DFT results

hcp elemental silver
functional: HSE06
computed band gap: 0.00 eV
observed: Ag (Fm-3m): band gap = 0 eV (a metal, no gap)

Cu2ZnIn2Se4S [Cm]
functional: r2SCAN
remark: doubtful: the gap is so narrow that the bands may be inverted
m$_{e}$*: 0.05 m_0

FeIr$_{5}$ [Cmmm]
functional: v2-sregTM
density of states within about 0.4 eV of the Fermi energy: 1.014 states/eV per atom
largest atomic spin magnetic moment: 2.801 μ_B

CaAuSi [Pmma]
functional: r2SCAN
bulk resistivity at room temperature: 17.5 μΩ cm

γ′-trinickel aluminide, +1% uniaxial strain parallel to [001]
functional: WC
density of states within about 0.2 eV of the Fermi energy: 1.082 states/eV per atom
⟨v$_{F}$⟩: 2.167 10⁵ m/s
spin polarization near the Fermi level: -17.73 %
largest atomic spin magnetic moment: 0.148 μ_B
observed: unstrained Ni3Al (cubic Cu3Au type (L1_2), Pm-3m): ordered moment = 0.075 μB (for Ni, magnetisation)

Ga2AlAs3 [I-4m2]
functional: HSE03
computed E$_{g}$ (direct): 1.599 eV

Al$_{3}$As$_{6}$Ga$_{4}$P [R3m]
functional: HSE06
computed band gap: 1.80 eV

tin sesquioxide [R-3], biaxially strained by -1.2% in the (0001) plane
functional: HSE06
computed band gap: 3.14 eV

Al$_{2}$AsP [P-4m2], +2.4% uniaxial strain parallel to [001]
functional: GFN1-xTB (tight binding)
atomic volume: 21.6 Å³ per atom

α-tellurium dioxide [P4$_{1}$2$_{1}$2]
functional: HSE12s+SOC
computed E$_{g}$ (direct): 4.224 eV
observed: smallest direct gap = 3.79 eV (alpha-TeO2 (paratellurite), powder, diffuse reflectance spectroscopy)

copper metavanadate [P-1], +1% uniaxial strain parallel to [001]
functional: PBEsol
atomic volume: 12.8 Å³ per atom

AuCaPSr [F-43m]
functional: BEEF-vdW
bulk modulus: 45 GPa

Al$_{4}$As$_{4}$InSb [R3m], biaxially strained by +1% in the (11-20) plane
functional: LDA
atomic volume: 24.9 Å³ per atom

KNaS [P6$_{3}$/mmc]
functional: PBEsol
θ$_{D}$ from elastic constants: 299.6 K

Ir$_{3}$Mo$_{4}$Rh [I4/mmm]
functional: PBEsol
atomic volume: 14.5 Å³ per atom

zinc [Fm-3m]
functional: PBEsol
remark: doubtful
⟨v$_{F}$⟩: 13.90 10⁵ m/s
structural energy difference ΔE relative to the hcp phase: 36.93 meV/atom